{"compound": "cubic neon", "space_group": "No. 229", "system": "at 2 GPa", "method": "rVV10", "remark": "doubtful: two programs disagree under rVV10", "volume [Å³/atom]": 14}
{"compound": "Ag3BiSe4", "space_group": "Fmm2", "method": "GGA-PBEsol", "volume [Å³/atom]": 27}
{"compound": "monoclinic Ba2Ag2Zn4GaPb", "space_group": "No. 5", "system": "-0.8% uniaxial strain along [010]", "method": "r²SCAN", "volume [Å³/atom]": 24}
{"compound": "tetragonal Fe2Pd12ZnHg", "space_group": "No. 139", "system": "no spin", "method": "GGA-PBEsol", "volume [Å³/atom]": 14}
{"compound": "hexagonal BaTiAs2", "space_group": "No. 194", "method": "vdW-DF2", "volume [Å³/atom]": 27}
{"compound": "cubic Hf6WSi", "space_group": "No. 200", "method": "GGA-PBEsol", "volume [Å³/atom]": 19}
{"compound": "monoclinic ZnN6", "space_group": "No. 5", "system": "at 6 GPa", "method": "GGA-PBEsol", "volume [Å³/atom]": 11}
{"compound": "1T-lithium titanium disulfide", "method": "GGA-PBEsol", "volume [Å³/atom]": 15, "observed": "volume 16.03 Å³/atom (diffraction)"}
{"compound": "rhombohedral Sc4InGaC2", "space_group": "No. 166", "method": "HSE", "volume [Å³/atom]": 18}
{"compound": "tetragonal La5As4Sb", "space_group": "No. 139", "method": "GGA-PBEsol", "volume [Å³/atom]": 30}
{"compound": "rhombohedral RbCrSe2", "space_group": "No. 166", "system": "spins parallel", "method": "GGA-PBEsol", "volume [Å³/atom]": 24}
{"compound": "IrSn2", "space_group": "Fm-3m", "system": "+1.5% biaxial strain in the (110) plane", "method": "r²SCAN", "volume [Å³/atom]": 22, "observed": "unstrained IrSn2 (Fm-3m): volume 21.22 Å³/atom (diffraction)"}
{"compound": "tetragonal La5AgS8", "space_group": "No. 82", "system": "+0.8% biaxial strain in the (100) plane", "method": "HSE", "volume [Å³/atom]": 24}
{"compound": "tetragonal Au7Li", "space_group": "No. 139", "method": "HSE", "volume [Å³/atom]": 17}
{"compound": "monoclinic Ba2SrCdTe4", "space_group": "No. 10", "method": "PET-OMat-S (machine-learned potential)", "volume [Å³/atom]": 39}
{"compound": "hexagonal HfCuGa", "space_group": "No. 189", "method": "OFR2", "volume [Å³/atom]": 15}
{"compound": "monoclinic Ca5Au2", "space_group": "No. 15", "system": "-3.6% uniaxial strain along [010]", "method": "GGA-PBEsol", "volume [Å³/atom]": 30, "observed": "unstrained Ca5Au2 (C2/c): volume 31.50 Å³/atom (diffraction)"}
{"compound": "trigonal YLuN2", "space_group": "No. 164", "system": "+2.4% biaxial strain in the (0001) plane", "method": "GGA-PBEsol", "volume [Å³/atom]": 14}
{"compound": "GaB3N3As", "space_group": "P3m1", "method": "GGA-PBEsol", "volume [Å³/atom]": 9}
{"compound": "rhombohedral Ga5P4As", "space_group": "No. 166", "method": "r²SCAN", "volume [Å³/atom]": 17}
{"compound": "monoclinic ZrW2TiC4", "space_group": "No. 12", "system": "+1.6% biaxial strain in the (001) plane", "method": "GGA-PBEsol", "volume [Å³/atom]": 11}
{"compound": "HfZrSi2", "space_group": "P4/mmm", "system": "+1% uniaxial strain along [100]", "method": "GGA-PBEsol", "volume [Å³/atom]": 19}
{"compound": "monoclinic InGaB4As6", "space_group": "No. 8", "system": "-2% uniaxial strain along [001]", "method": "HSE", "volume [Å³/atom]": 17}
{"compound": "monoclinic Ag5Au3", "space_group": "No. 10", "method": "HSE", "volume [Å³/atom]": 18}